Simulation summary

BiSAt (P21/m, #11), +1.5% uniaxial strain along [100] by HSE06+D3(BJ) → calculated minimum direct energy gap 1.926 eV
ordered Hf0.5Zr0.5O2 (P-421m, #113), on the lattice of HfTiO4 by DFT (r2SCAN) → calculated minimum direct energy gap 4.623 eV
SrCaAuSb (F-43m, #216), +1.5% uniaxial strain along [100] by evGW0@r²SCAN → calculated minimum direct energy gap 0.789 eV
aluminum monoxycarbide (R-3m, #166), at 3 GPa by B3PW91 → calculated minimum direct energy gap 2.250 eV
Ge2SSe3 (Cm), -1.2% biaxial strain in the (001) plane by GW (G0W0 from r²SCAN) → calculated minimum direct energy gap 2.811 eV
zinc-blende ZnSe (F-43m), +3% uniaxial strain along [111] by DFT (PBEsol) → calculated minimum direct energy gap 1.076 eV [experimental value: unstrained ZnSe (F-43m): band gap 2.8 eV (bulk)]
B-type lutetium(III) oxide by WC → calculated minimum direct energy gap 3.925 eV [experimental value: Lu2O3 (Ia-3): band gap 5.5 eV (optical edge)]
ordered Sc0.8Ga0.2N (C2/m, #12) by HISS → calculated minimum direct energy gap 2.888 eV, harmonic mean of the directional hole effective masses 0.469 mₑ
K6O2S (P-31m) by WC → calculated minimum direct energy gap 0.995 eV
SnPtS4 (Imma, #74) by r²SCAN0 → calculated minimum direct energy gap 2.847 eV
Li2TlAsO4 (I-42m, #121) by DFT (r2SCAN) → calculated minimum direct energy gap 3.402 eV
CuIn3N2S2 (P-4m2, #115) by hybrid DFT (HSE06) → calculated minimum direct energy gap 0.209 eV
GeSi2 (Imma, #74), +0.5% uniaxial strain along [010] by DFT (r2SCAN) → calculated minimum direct energy gap 1.171 eV
hexagonal InGaO3 (P63/mmc) by PBEsol+D3(BJ) → calculated minimum direct energy gap 1.825 eV [experimental value: InGaO3 (β-Ga2O3 type, C2/m): band gap 3.3 eV (approximate)]
ordered Mg0.4Cd0.6S (R-3m, #166), -2% biaxial strain in the (10-10) plane by SCAN0 → calculated minimum direct energy gap 3.399 eV
CdMg2Se3 (Immm) by SG4 → calculated minimum direct energy gap 0.724 eV